Computed values

We ran r2SCAN with a full core hole on an O atom (of a hydroxyl; neighbours In at 2.16 Å (which has 6 O), In at 2.31 Å (6 O); H at 0.969 Å; 0.97 Å from the defect) at interstitial H (charge +1; as a hydroxyl; nearest metals In at 2.6 Å, In at 2.7 Å, Zn at 2.7 Å, Zn at 2.8 Å and Zn at 3.0 Å) in amorphous In-Ga-Zn oxide (In:Ga:Zn = 2:1:2) (1 eV broadening, energy scale calibrated to ZnO's measured peak) (remark: such values missed their lab check; a learned potential made the glass) and found that its O K-edge onset energy (σ = 0.25 Mb) is 532.85 eV, its O K-edge absorption centroid position in the 528–548 eV window is 539.00 eV, its O K-edge XAS peak position (1st of 3 peaks) is 534.9 eV, its energy position of oxygen K-edge XANES peak 2 of 3 is 538.0 eV and its energy position of peak 3 of 3 in the O K-edge absorption spectrum is 542.4 eV. We ran optB88-vdW//rev-vdW-DF2 on cyclo[C(CHCH)CH(O)CHCHCHCH]_ad + O_ad → cyclo[C(CHC)CH(O)CHCHCHCH]_ad + OH_ad on the (10$\bar{1}$1) surface of Ru (remark: the same calculation in rev-vdW-DF2 missed its lab check) and found that its E$_{a}$ relative to separately adsorbed reactants is 1.28 eV. We ran DFT (r2SCAN) on a Zn atom (bonded to 4 O; to 5 O without the defect; 2.42 Å from the defect) at an O vacancy holding one H (charge -1; as H on metal; the missing O was bonded to 1 In, 2 Ga and 1 Zn; nearest metals Ga at 1.8 Å, Ga at 2.1 Å, In at 2.3 Å, Zn at 2.4 Å and In at 3.7 Å) in a-InGaZnO$_{4}$ (remark: not checked against measurements; a learned potential made the glass; metals trap two of the electrons, and in HSE06 such forms are almost never as stable as charge +1; without the cell's charged background, about 0.2 eV higher per unit of positive charge; with the core hole its sign may differ) and found that its initial-state ΔBE(Zn 1s) vs. the Zn mean in the defect-free film is -0.02 eV and its initial-state contribution to the Zn 1s binding energy shift, referenced to the same atom with no defect present is 0.26 eV. When the band of the bend of OH bonded to Si (the lower in wavenumber of 2 such; one mode per cell) at the reacting site before the step O-H* + Hf(OMe)4 → O-Hf(OMe)3* + MeOH on α-cristobalite SiO2(101) with 4.9 single silanols per nm² (1.6 nm² cell) is calculated with DFT (PBEsol) (remark: not checked against measurements; rough, from few k-points), the IR band intensity per simulation cell (sum over both field directions parallel to the surface) is 74 km/mol. When a free-standing (011) film of 8 cation layers cut from polar orthorhombic (Pca21) Hf0.5Zr0.5O2 (polar axis c, Hf and Zr in alternate planes, with 2 × (OH⁻ added on the positive face and H⁺ added on the negative face) per 37 Å² cell) is calculated with r2SCAN+rVV10 (remark: not checked against measurements), the mean bond length in cation plane 1 from the P+ surface is 2.092 Å, the mean bond length in cation plane 2 from the P+ surface is 2.132 Å, the mean bond length in cation plane 3 from the P+ surface is 2.133 Å, the mean bond length in cation plane 4 from the P+ surface is 2.150 Å, the mean bond length in cation plane 5 from the P+ surface is 2.156 Å and the mean bond length in cation plane 6 from the P+ surface is 2.147 Å. We ran r2SCAN ΔSCF on r2SCAN+rVV10 geometries on a Cl atom (in Cl3In; bonded to In, and to Si of the surface) of reacted InCl3 (inserted into a surface Si-Si bond) on 2×1-reconstructed Si(100) slab with both atoms of every dimer singly H-terminated (surface coverage 0.85 nm⁻²) (remark: its lab check passed, but had no case like this; other products may be lower) and found that its binding energy E$_{b}$ of the chlorine 2p3/2 level with respect to the vacuum level of the surface without adsorbates (calibrated to one measured line) is 204.41 eV. We ran LAK ΔSCF on r2SCAN geometries on a Hf atom (bonded to 5 O at 1.91 to 2.18 Å; 3.0 Å into the monoclinic HfO2(001) from the electrode's outer plane) in a stack of TaC–monoclinic HfO$_{2}$–TaC junction with all three layers (001)-oriented (remark: atoms' shifts narrowly missed their lab check; one small model of the interface; a final state screened by an electron from the metal, up to 1 eV under the poorly screened one; the oxide's binding energies are probably too high) and found that its Hf 4f binding-energy shift from gaseous HfF$_{4}$ (Fermi-level reference for the solid, vacuum-level reference for the gas) is -8.37 eV. We ran optB88-vdW on rev-vdW-DF2 geometries on an ordered monolayer of the phosphonic acid C12H27O3P (R-PO(OH)2 → RPO3H* + ½ H2, R = dodecyl) on clean molybdenum (110) surface (molecular coverage 4.09 nm⁻², 2 per periodic cell) (remark: this kind of calculation missed its lab check; such changes were mostly too negative; noisy by about 0.05 eV) and found that its ΔWF upon coating is -2.51 eV. We ran DD-r2SCAN on Cd incorporated on the Si sublattice in zinc-blende SiGe (ordered phase of the alloy, minimum-energy defect configuration at each q) (remark: not checked against measurements) and found that its V$_{rel}$ (q = -1, E$_{F}$ = VBM) is 11.3 Å^3, its ΔV$_{rel}$ (q = -1, E$_{F}$ = E$_{C}$) is 13.9 Å^3, its slope of defect formation energy vs. (001) biaxial tensile strain, charge state -1, Fermi level at VBM is -79 meV/%, its strain derivative of the defect formation energy for uniaxial stress along [110] (tensile strain positive), charge state -1, E$_{F}$ at the VBM, minimum over defect orientations is -65 meV/% and its formation energy change per unit tensile strain under [110] uniaxial stress, highest value over orientations, q = -1, E$_{F}$ at the valence band maximum is -12 meV/%. When a free-standing (110) slab, 0.73 nm thick, of Ag (No. 225) (5-atomic-layer-thick film) is calculated with PBEsol + non-self-consistent spin-orbit coupling on rescaled r2SCAN geometries, the N(E$_{F}$) is 0.277 states/(eV atom). When an O atom (bonded to 1 In, 1 Ga and 2 Zn at 1.85 to 2.33 Å) in amorphous In-Ga-Zn oxide (In:Ga:Zn = 4:2:3) (defect-free, quenched sample 3) is calculated with HSE06 on r2SCAN geometries (remark: such values missed their lab check; a learned potential made the glass), the C_Q(¹⁷O) is 2.14 MHz. When the reaction Ru(EtCp)2 → Ru(EtCp)* + EtCp* (Ru(EtCp)2 = bis(ethylcyclopentadienyl)ruthenium) at a full inhibitor layer of methanesulfonic acid (bound by MeSO3H → CH3SO3* + ½ H2; 5.4 per nm²), less one molecule per cell, on bare Cu(111) (1.48 nm² cell, gas at 10 Pa) is calculated with transition-state theory on rev-vdW-DF2//r2SCAN+rVV10 (remark: not checked against measurements; a surface atom is drawn up, over an unknown barrier; from a constrained structure, not a true saddle; the final products' energy is unknown; the inhibitors move aside, over an unknown barrier; the reference layer relaxed to a lower form; with estimated vibrations), the log₁₀ of the net reaction rate per surface site (s⁻¹) at 150 °C, side reactions ignored is -24.7, the log₁₀ of the net reaction rate per surface site (s⁻¹) at 250 °C, side reactions ignored is -20.1 and the log₁₀ of the net reaction rate per surface site (s⁻¹) at 350 °C, side reactions ignored is -17.0. We ran r2SCAN+rVV10 on one N2 molecule in HfO$_{2}$ (amorphous) (one amorphous cell, at its Hf4O4 ring bottleneck, nearest atom 1.88 Å from the center in the gas-free matrix, minimum penetrant–matrix distance N–O 2.24 Å) (remark: not checked against measurements; a learned potential made the glass; bonds of the glass change; for the intact gas, which may also react with the glass; a lower path may be missing) and found that its bottleneck energy of the easiest permeation path through the glass, relative to the permeant in vacuum is 4.06 eV, its percolation barrier for diffusion through the glass, measured from the deepest site is 2.73 eV and its ZPE correction to the permeation barrier is 0.06 eV. When the gas-phase TS connecting the reactants HfI$_{4}$ and Si(CH$_{3}$)(OSiH$_{3}$)$_{3}$ with the products Hf(CH$_{3}$)I$_{3}$ and SiI(OSiH$_{3}$)$_{3}$ (singlet path; second reactant: a molecular model of a methyl; surface modeled: a low-k organosilicate) is calculated with ωB97X-D3(BJ) (remark: another of the model's groups binds in the highest saddle, which may lie too low), the bond order (Mayer) of the additional Hf···O bonding interaction between the reactants is 0.35 and the q$_{Hirshfeld}$ (first reactant fragment) is 0.04 e. When the CsCl-type NiAl(110) / NaCl-type TaN(111) (3 atomic planes, Ta-terminated) / CsCl-type NiAl(110) junction (layers given from bottom to top, coincidence supercell of 8:11:8 surface cells, strain ≤ 2.4%, close-packed directions rotated by 8° then 8° from one crystal to the next) is calculated with DFT (PBEsol) (remark: the same calculation in r2SCAN missed its lab check; an idealized interface), the work of adhesion, TaN and upper NiAl is 4.14 J m⁻². We ran r2SCAN-D4//ωB97X-D3(BJ) on gaseous FeF(CO)4 (name: tetracarbonylfluoroiron) (remark: not checked against measurements; the double hybrid and the other functionals disagree) and found that its adiabatic electron affinity (EA_a) is 2.67 eV and its first VDE of the corresponding monoanion is 3.38 eV. When the reaction W(CH3)6* → W(CH3)5* + CH3* on W(110) is calculated with RPBE//rev-vdW-DF2 (remark: this method puts whole depositions too far uphill), the reaction energy E$_{rxn}$, non-interacting separate adsorbates is -3.08 eV. We ran rev-vdW-DF2 on Ni(dmap)2 adsorbed on Al/Ni-terminated NiAl(110) (dmap: 1-dimethylamino-2-propoxide) and found that its shortest O–Al bond length between adsorbate and surface is 1.83 Å, its d(C–C) in the adsorbate is 1.52 Å, its longest Ni-O bond length in the adsorbate is 2.02 Å, its d(C–O) in the adsorbate is 1.43 Å, its longest Ni-N bond length in the adsorbate is 2.20 Å and its longest C-N bond length in the adsorbate is 1.49 Å. We ran r2SCAN+rVV10 on the reaction O-H* + MoO2Cl2 → O-MoO2Cl* + HCl at a full inhibitor layer of butanethiol (bound by BuSH + OH* → C4H9S* + H2O; 3.1 per nm²) on non-crystalline Ta$_{2}$O$_{5}$ with 4.7 surface OH groups per square nanometer (surface cell area 1.27 nm²) (remark: one patch of a glass that a learned potential made; the slab has a lower form) and found that its reacting H···Cl separation at the transition state is 1.49 Å, its reacting Mo···O separation at the transition state is 1.93 Å, its reacting O···H separation at the transition state is 1.27 Å and its reacting Mo···Cl separation at the transition state is 2.89 Å. We ran LC-ωPBE-D3(BJ)/SMD//B3LYP-D4 on the silicon nitride wet-etch step in which H2O cleaves the Si-N bond of the model cluster Si(NH$_{2}$)$_{2}$(OH)-N(SiH$_{3}$)$_{2}$ in aqueous solution (microsolvated by 3 additional waters, in pure water, associative channel, not the lowest located) (remark: this method missed its lab check; ωB97M-V's Si-N barriers are far below those from measured etch rates) and found that its Gibbs energy of activation at 25 °C taken as the largest increase from the reactants or any preceding minimum is 79.6 kJ/mol. When Sr-site-substituted SrTiO$_{3}$ in the perovskite structure (3 Ba per 4 f.u.) (lowest arrangement found, (111) film at 0% biaxial strain, space group Pm, pseudocubic axes a ≤ b ≤ c) is calculated with r2SCAN+rVV10 (remark: this method missed its lab check; for one orientation of the dopants; the cell is polar, so this may be a frozen ferroelectric's response; r2SCAN+rVV10 missed a lab check of how strain shifts anatase's soft mode; omits the quantum motion that keeps real SrTiO3 non-polar), the soft phonon frequency for polarization along a is 133 1/cm, the ω$_{soft}$ (E ∥ b) is 169 1/cm, the soft-mode frequency (E ∥ c) is 169 1/cm, the soft-mode share of the a-axis lattice permittivity is 0.10, the soft-mode fraction of the ionic dielectric tensor component ε$_{ion}$,bb is 0.19 and the fractional soft-mode contribution to ε$_{ion}$ along c is 0.19. We ran RPBE on L12 Ni$_{3}$Sn (No. 221) and found that its lattice constant a is 3.769 Å. When it is measured, a = 3.735 Å (diffraction). We ran DFT (r2SCAN) on an extra K atom in amorphous ZrO2 (charge +1, mean over cells' lowest sites) (remark: a learned potential made the glass) and found that its atoms-in-molecules (AIM) charge on K is 0.80 e and its total magnetic moment is 0 Bohr magnetons. We ran r2SCAN+rVV10 on 2D GeS (monolayer, SnS prototype) (at +4% strain along the armchair axis with the other axis held, uniform polarization reversal at fixed lattice) (remark: not checked against measurements) and found that its FE switching barrier height is 740.91 meV per 4-atom cell.